First-principles data

* GaScRa2O5 (space group Imma): r²SCAN magnetization M 0.00 μB/atom
* GaP, doped with 10^17.3 cm⁻³ Be, grown at 750 °C with anion share 0.45: HSE (33% exact exchange) defect energies in mass action (remark: an upper limit) log₁₀ of the charge carried by compensating defects in e per cm³ 12
* solid solution of 20 mol% InP in GaP, Mg-doped at a level of 10^17.6 cm⁻³, grown under hydrogen (10^−1 bar, 720 °C, anion share 1) and thermally annealed at 550 °C: VASP (PBEsol) (remark: in holes, at the solubility limit) log10 doping limit (cm⁻³) 17.09
* AuPtZr(110) slab (space group I4mm): PET-MAD transition-state energy for H2 dissociation (MLIP energies and geometries) 0.03 eV, ΔE_ads of undissociated H2 (relaxed and computed with an ML potential) -0.37 eV, H2 dissociation final-state energy EFS (adjacent fragments, ML potential energies and geometries) 0.00 eV
* monoclinic TaLaO4: r²SCAN D_calc 7.78 g/cc, energy relative to competing phases -54 meV per atom, atomisation energy per atom 7.40 eV per atom
* Si: the Si(001) surface with 1 B, 2 P and 2 H added, and 2 Si removed, structure c8e555: our DFT code (PBEsol) E − E_initial -0.62 eV
* Ni2Si (space group P-62m): r²SCAN volume 10.7 Å^3/atom [experiment: Ni2Si (P63/mmc): volume 10.22 Å³/atom (diffraction)]
* Rh2CaSb (space group Fm-3m): r²SCAN magnetization M 0.23 μB/atom
* Ni2Gd3 (space group C2/m), hydrogen interstitial defect (H_i): r²SCAN H binding energy (one added atom) 0.91 eV, volume change on inserting one H atom -1.9 Å3, change in total magnetic moment of the cell on adding one H atom -0.08 μB
* RuAc2SiAs (space group P4/nmm): r²SCAN magnetization M 0.00 μB/atom
* WZ-SiC layer (thickness d = 10 µm, doping N = 3 × 10¹⁵ cm⁻³): Quantum ESPRESSO (PBE) (remark: an upper limit) log10 tunneling leakage at breakdown -20 A/cm²
* InSb subjected to a strain of −0.3%: HSE with spin-orbit coupling, exact exchange interpolated by composition height of the lowest X or L valley 0.687 eV